Simulation summary

r2SCAN meta-GGA gives PrNi3 (R-3m) a volume of 14.9 Å³/atom.
r2SCAN meta-GGA predicts that Co10Ba3O17 (R-3m) has a volume of 11.1 Å³/atom. When it is measured, the volume is 11.20 Å³/atom (296 K, diffraction).
r2SCAN+rVV10 gives spinel Ga2ZnO4 a volume of 10.3 Å³/atom.
DFT (PBEsol) predicts that Sr3MgZr4As8O32 (Cm) has a volume of 14.5 Å³/atom.
r2SCAN meta-GGA predicts that Pt5CuSe8 (F-43m) has a volume of 20.7 Å³/atom.
r2SCAN meta-GGA gives TiCaO3 (R-3) a volume of 12.1 Å³/atom. In the lab, TiCaO3 (Pnma) shows a volume of 11.18 Å³/atom (diffraction).
r2SCAN meta-GGA predicts that ThGeO4 (I41/amd) has a volume of 14.4 Å³/atom. As measured, it has a volume of 14.24 Å³/atom (diffraction).
r2SCAN meta-GGA predicts that RhW31 (Fm-3m) has a volume of 15.8 Å³/atom.